Ti₆BSi₂ (space group P6̄2m, #189), +1.6% biaxial strain in the (0001) plane by PBEsol => unit-cell parameter a 6.835 angstrom, c 3.237 angstrom, density ρ 4.492 g/cc, average distance from each atom to its closest neighbor 2.491 angstrom, min. B–1NN distance 2.300 angstrom, longest B–neighbour distance in the first coordination sphere 2.300 angstrom [experiment: unstrained Ti6BSi2 (P-62m): a = 6.803, c = 3.337 Å (polycrystal, 295 K, X-ray diffraction)]
ThO₂ (space group Fm3̄m, #225) by r2SCAN => unit-cell parameter a 5.602 angstrom, density ρ 9.977 g/cc, average distance from each atom to its closest neighbor 2.426 angstrom, min. O–1NN distance 2.426 angstrom, longest O–neighbour distance in the first coordination sphere 2.426 angstrom [experiment: a = 5.597 Å (cubic), density 10 g/cm³ (face-centered cubic, 298 K, x-ray)]
Ba₂TaSnO₆ (space group P4/mmm, #123), +2.4% biaxial strain in the (001) plane by PBEsol => unit-cell parameter a 4.248 angstrom, c 8.311 angstrom, density ρ 7.422 g/cc, average distance from each atom to its closest neighbor 2.232 angstrom, min. Ta–1NN distance 1.937 angstrom, longest Ta–neighbour distance in the first coordination sphere 2.124 angstrom
ordered In₀.₅Ga₁.₅O₃ (space group Cm, #8), -1% biaxial strain in the (010) plane by PBEsol => unit-cell parameter a 12.47 angstrom, b-axis length 3.161 angstrom, c 5.882 angstrom, density ρ 6.171 g/cc, average distance from each atom to its closest neighbor 1.882 angstrom, min. In–1NN distance 2.103 angstrom
WMo3Te8 (space group P-6m2) by rev-vdW-DF2 => unit-cell parameter a 3.534 angstrom, c 28.15 angstrom, density ρ 8.139 g/cc, average distance from each atom to its closest neighbor 2.733 angstrom, min. W–1NN distance 2.737 angstrom, longest W–neighbour distance in the first coordination sphere 2.737 angstrom
Y₅Ni₂Bi (space group I4/mcm, #140), +1.2% biaxial strain in the (001) plane by PBEsol => unit-cell parameter a 7.690 angstrom, c 13.12 angstrom, density ρ 6.597 g/cc, average distance from each atom to its closest neighbor 2.907 angstrom, min. Ni–1NN distance 2.827 angstrom, longest Ni–neighbour distance in the first coordination sphere 3.015 angstrom
Ta₃Nb₂VN₆ (space group Pm, #6) by PBE => unit-cell parameter a 5.815 angstrom, b-axis length 2.932 angstrom, c 7.634 angstrom, density ρ 11.27 g/cc, average distance from each atom to its closest neighbor 2.187 angstrom, cell angle beta (conventional cell) 102.1 deg
HfZrTi2O8 (space group Pm), +1.6% biaxial strain in the (001) plane by PBE => unit-cell parameter a 6.365 angstrom, b-axis length 3.987 angstrom, c 9.107 angstrom, density ρ 3.545 g/cc, average distance from each atom to its closest neighbor 1.903 angstrom, min. Hf–1NN distance 1.966 angstrom
TaNbO5 (space group Pmn21) by r2SCAN => unit-cell parameter a 3.835 angstrom, b-axis length 3.918 angstrom, c 12.98 angstrom, density ρ 6.025 g/cc, average distance from each atom to its closest neighbor 1.877 angstrom, min. O–1NN distance 1.790 angstrom
NbWS₂Se₂ (space group P3m1, #156) by PBE+D3(BJ) => unit-cell parameter a 3.284 angstrom, c 12.33 angstrom, density ρ 7.190 g/cc, average distance from each atom to its closest neighbor 2.477 angstrom, min. Nb–1NN distance 2.444 angstrom, longest Nb–neighbour distance in the first coordination sphere 2.581 angstrom
ZnSn₂GeO₄ (space group Cm, #8), at 2 GPa by rev-vdW-DF2 => unit-cell parameter a 4.918 angstrom, b-axis length 4.482 angstrom, c 10.79 angstrom, density ρ 6.246 g/cc, average distance from each atom to its closest neighbor 2.021 angstrom
TiMoSi2 (space group Pmm2) by r2SCAN => unit-cell parameter a 3.120 angstrom, b-axis length 4.002 angstrom, c 4.652 angstrom, density ρ 5.718 g/cc, average distance from each atom to its closest neighbor 2.611 angstrom
CoAg (space group R3̄m, #166), +1.5% uniaxial strain along [0001] by PBEsol => unit-cell parameter a 2.662 angstrom, c 13.52 angstrom, density ρ 10.02 g/cc, average distance from each atom to its closest neighbor 2.662 angstrom, min. Ag–1NN distance 2.662 angstrom, longest Ag–neighbour distance in the first coordination sphere 2.728 angstrom
Fe₂CoNi (space group P4mm, #99), +1.5% uniaxial strain along [110] by PBEsol => unit-cell parameter a 2.908 angstrom, c 15.67 angstrom, density ρ 8.625 g/cc, average distance from each atom to its closest neighbor 2.420 angstrom, min. Fe–1NN distance 2.407 angstrom, longest Fe–neighbour distance in the first coordination sphere 2.908 angstrom
Pb₂HfTiO₆ (space group P4/mmm, #123) by PBE => unit-cell parameter a 4.082 angstrom, c 8.076 angstrom, density ρ 9.091 g/cc, average distance from each atom to its closest neighbor 2.161 angstrom
theta-Ni2Si (space group P63/mmc), at 5 GPa by PBEsol => unit-cell parameter a 3.846 angstrom, c 4.874 angstrom, density ρ 7.737 g/cc, average distance from each atom to its closest neighbor 2.293 angstrom, min. Si–1NN distance 2.221 angstrom, longest Si–neighbour distance in the first coordination sphere 2.533 angstrom [experiment: Ni2Si (Ni2In type, P63/mmc) at ambient pressure: a = 3.805, c = 4.89 Å (high-temperature θ form); Ni2Si (θ, hexagonal, P63/mmc) at ambient pressure: density 7.88 g/cm³ (X-ray)]
BaSrTi2O6 (space group Fm-3m) by LDA => unit-cell parameter a 7.818 angstrom, density ρ 5.791 g/cc, average distance from each atom to its closest neighbor 2.116 angstrom, min. Ti–1NN distance 1.955 angstrom, longest Ti–neighbour distance in the first coordination sphere 1.955 angstrom
MnFeCo (space group P3m1) by PBEsol => unit-cell parameter a 2.420 angstrom, c 5.947 angstrom, density ρ 9.342 g/cc, average distance from each atom to its closest neighbor 2.400 angstrom, min. Fe–1NN distance 2.390 angstrom, longest Fe–neighbour distance in the first coordination sphere 2.455 angstrom
Cs₃Rb₂Br₂I₃ (space group I4/mmm, #139) by PBEsol => unit-cell parameter a 5.193 angstrom, c 36.72 angstrom, density ρ 3.723 g/cc, average distance from each atom to its closest neighbor 3.591 angstrom, min. Rb–1NN distance 3.508 angstrom, longest Rb–neighbour distance in the first coordination sphere 3.792 angstrom
GaAlO₃ (space group Cm, #8), +0.75% biaxial strain in the (001) plane by PBEsol => unit-cell parameter a 12.16 angstrom, b-axis length 3.003 angstrom, c 5.698 angstrom, density ρ 4.760 g/cc, average distance from each atom to its closest neighbor 1.830 angstrom, min. O–1NN distance 1.776 angstrom
Mg₂Sc₂AlGaO₈ (space group Pm, #6) by PBEsol => unit-cell parameter a 5.666 angstrom, b-axis length 3.270 angstrom, c 8.525 angstrom, density ρ 3.917 g/cc, average distance from each atom to its closest neighbor 1.944 angstrom, cell angle beta (conventional cell) 102.8 deg
Ga₃P₂As (space group P3m1, #156), at 4 GPa by PBEsol => unit-cell parameter a 3.838 angstrom, c 9.401 angstrom, density ρ 4.793 g/cc, average distance from each atom to its closest neighbor 2.333 angstrom, min. Ga–1NN distance 2.316 angstrom, longest Ga–neighbour distance in the first coordination sphere 2.407 angstrom
ordered Zn₀.₇₅Hg₀.₂₅Se (space group Pm, #6) by PBEsol => unit-cell parameter a 6.687 angstrom, b-axis length 4.055 angstrom, c 7.059 angstrom, density ρ 6.183 g/cc, average distance from each atom to its closest neighbor 2.464 angstrom, cell angle beta (conventional cell) 90.05 deg
Pb2MgS2Se (space group P-3m1) by PBEsol => unit-cell parameter a 4.033 angstrom, c 10.10 angstrom, density ρ 6.788 g/cc, average distance from each atom to its closest neighbor 2.829 angstrom, min. Pb–1NN distance 2.951 angstrom, longest Pb–neighbour distance in the first coordination sphere 2.997 angstrom
ZrHf2TiS8 (space group C222), +2% uniaxial strain along [001] by PBE => unit-cell parameter a 6.997 angstrom, b-axis length 11.06 angstrom, c 7.225 angstrom, density ρ 4.472 g/cc, average distance from each atom to its closest neighbor 2.481 angstrom, min. Hf–1NN distance 2.521 angstrom
Ga₆AsSb₅ (space group Cm, #8), -0.5% biaxial strain in the (001) plane by r2SCAN => unit-cell parameter a 18.52 angstrom, b-axis length 4.270 angstrom, c 8.601 angstrom, density ρ 5.529 g/cc, average distance from each atom to its closest neighbor 2.584 angstrom, min. Ga–1NN distance 2.484 angstrom
Sr₂NiMoO₆ (space group Fm3̄m, #225) by PBEsol => unit-cell parameter a 7.805 angstrom, density ρ 5.949 g/cc, average distance from each atom to its closest neighbor 2.087 angstrom
ordered Hf₀.₂₅Zr₀.₇₅O₂ (space group Pmm2, #25), +1% biaxial strain in the (010) plane by PBE => unit-cell parameter a 3.653 angstrom, b-axis length 7.176 angstrom, c 5.331 angstrom, density ρ 6.893 g/cc, average distance from each atom to its closest neighbor 2.070 angstrom, min. Hf–1NN distance 2.062 angstrom
DyZrV₂Ga₂ (space group Amm2, #38) by PBE => unit-cell parameter a 8.869 angstrom, b-axis length 5.376 angstrom, c 9.131 angstrom
ordered Sn₀.₂₅Ge₀.₃₇₅Si₀.₃₇₅ (space group Cm, #8) by PBE => unit-cell parameter a 13.75 angstrom, b-axis length 4.152 angstrom, c 7.203 angstrom, density ρ 4.420 g/cc, average distance from each atom to its closest neighbor 2.481 angstrom, cell angle beta (conventional cell) 99.72 deg
Si₂CN₄ (space group Aea2, #41), +2.4% biaxial strain in the (001) plane by PBEsol => unit-cell parameter a 5.635 angstrom, b-axis length 14.31 angstrom, c 4.799 angstrom, density ρ 2.131 g/cc, average distance from each atom to its closest neighbor 1.512 angstrom, min. Si–1NN distance 1.724 angstrom [experiment: Si2CN4 (Aea2): a = 5.44, b = 13.58, c = 4.81 Å (powder, diffraction, on the paper's own axes)]
perovskite CaMnO₃ (space group Pnma, #62) by PBE+U => unit-cell parameter a 5.398 angstrom, b-axis length 7.546 angstrom, c 5.318 angstrom [experiment: a = 5.279, b = 7.448, c = 5.264 Å (orthorhombic distorted perovskite, Pnma setting, on the paper's own axes)]